According to PET-MAD-S 1.6 (machine-learned potential), Mo6RuAl (space group Pm-3) has a volume per atom of 15.2 Å³/atom. According to PET-OMat-S (machine-learned potential), TiSn$_2$ (space group #140) has a volume per atom of 22.8 Å³/atom. According to GGA-PBEsol, MgZn$_3$Si$_2$O$_8$ (space group #8) has a volume per atom of 8.9 Å³/atom. According to GGA-PBEsol, chalcopyrite copper gallium ditelluride (space group #122) (+1% axial strain in the [100] direction) has a volume per atom of 26.8 Å³/atom. At the SCAN+rVV10 level, BiSBr (space group P21/m) (-0.8% biaxial strain in the (100) plane) shows a volume per atom of 30.4 Å³/atom. Experiment gives unstrained BiSBr (Pnma) a volume of 26.00 Å³/atom (diffraction). According to HSE06+D3(BJ), Hf$_3$SSe$_2$Te$_3$ (space group #156) (biaxial ε$_∥$ = -3%, (0001) plane) has a volume per atom of 24.2 Å³/atom. According to MS1, rhombohedral RuNaF₆ (space group R3̄, #148) (+0.5% biaxial strain parallel to (0001)) has a volume per atom of 15.6 Å³/atom. At the rMS-RPBEl level, LiZn2InO4 (space group I-42m) shows a volume per atom of 12.9 Å³/atom. At the r²SCAN level, AgAlO2 (space group I-42d) shows a volume per atom of 12.7 Å³/atom. Experiment gives AgAlO2 (P63/mmc) a volume of 11.09 Å³/atom (diffraction). According to GGA-PBEsol, Ag$_4$HfTe$_3$S (space group #8) has a volume per atom of 27.1 Å³/atom. At the HISS level, Ag$_2$In (space group #63) shows a volume per atom of 19.1 Å³/atom. At the HSE level, Mg$_2$SSe (space group #166) (biaxial ε$_∥$ = -1%, (0001) plane) shows a volume per atom of 18.6 Å³/atom. At the GGA-PBEsol level, Rh3PtAl4 (space group Pmmm) shows a volume per atom of 13.4 Å³/atom. At the PET-OMat-S (machine-learned potential) level, Cd$_6$HgS$_6$Se (space group #160) shows a volume per atom of 26.8 Å³/atom. According to r2SCAN+D3(BJ), InSbSSe$_2$ (space group #156) has a volume per atom of 25.3 Å³/atom. According to r²SCAN, HfSc3Pd2Au6 (space group I4mm) has a volume per atom of 17.9 Å³/atom. According to LDA, tantalum diphosphide (TaP$_2$) (space group #12) has a volume per atom of 15.3 Å³/atom. At the GGA-PBEsol level, La2ScAlO6 (space group R-3) shows a volume per atom of 11.9 Å³/atom. At the vdW-DF-C09 level, Sc3Pt2Mg (space group P4/mmm) shows a volume per atom of 18.6 Å³/atom. At the r2SCAN+D3(BJ)-ATM level, SrCaSnO$_4$ (space group #26) shows a volume per atom of 13.8 Å³/atom. At the rMS-RPBEl level, Re$_4$S$_4$Te$_3$Se (space group #160) (biaxial ε$_∥$ = +0.5%, (0001) plane) shows a volume per atom of 21.2 Å³/atom. According to PET-OMat-S (machine-learned potential), lithium orthophosphate (Li$_3$PO$_4$) (space group #121) has a volume per atom of 9.9 Å³/atom. When Li3PO4 (Pnma) is measured, the volume is 9.83 Å³/atom (diffraction). At the HSE level, Hf2PdNi3Al2 (space group P-4m2) shows a volume per atom of 14.5 Å³/atom. According to MS-PBEl, Sr$_3$BPO$_3$ (space group #194) has a volume per atom of 19.7 Å³/atom. Measurements on it find a volume of 19.02 Å³/atom (diffraction). At the r²SCAN level, Mg$_2$Zn$_4$Se$_4$STe (space group #1) shows a volume per atom of 24.3 Å³/atom. At the LDA level, CdZn$_3$SnO$_6$ (space group #160) shows a volume per atom of 12.3 Å³/atom. At the r2SCAN+D3(BJ) level, NbWSSe$_3$ (space group #156) shows a volume per atom of 20.6 Å³/atom. According to non-SCC DFTB (tight binding), coesite (silicon(IV) oxide) (space group #15) (biaxial ε$_∥$ = +1%, (010) plane) has a volume per atom of 11.2 Å³/atom. As measured, unstrained SiO2 (C2/c) has a volume of 11.38 Å³/atom (diffraction). According to LDA, HfZrPtS6 (space group P3m1) (+1.5% biaxial strain in the (0001) plane) has a volume per atom of 19.8 Å³/atom. At the GGA-PBEsol level, chalcopyrite BeGeN$_2$ shows a volume per atom of 9.2 Å³/atom. According to SevenNet-0 (machine-learned potential), In$_2$Al$_3$As$_2$Sb$_3$ (space group #160) (biaxial ε$_∥$ = -3%, (0001) plane) has a volume per atom of 29.0 Å³/atom. According to GGA-PBEsol, WNi3 (space group I4/mmm) has a volume per atom of 11.5 Å³/atom.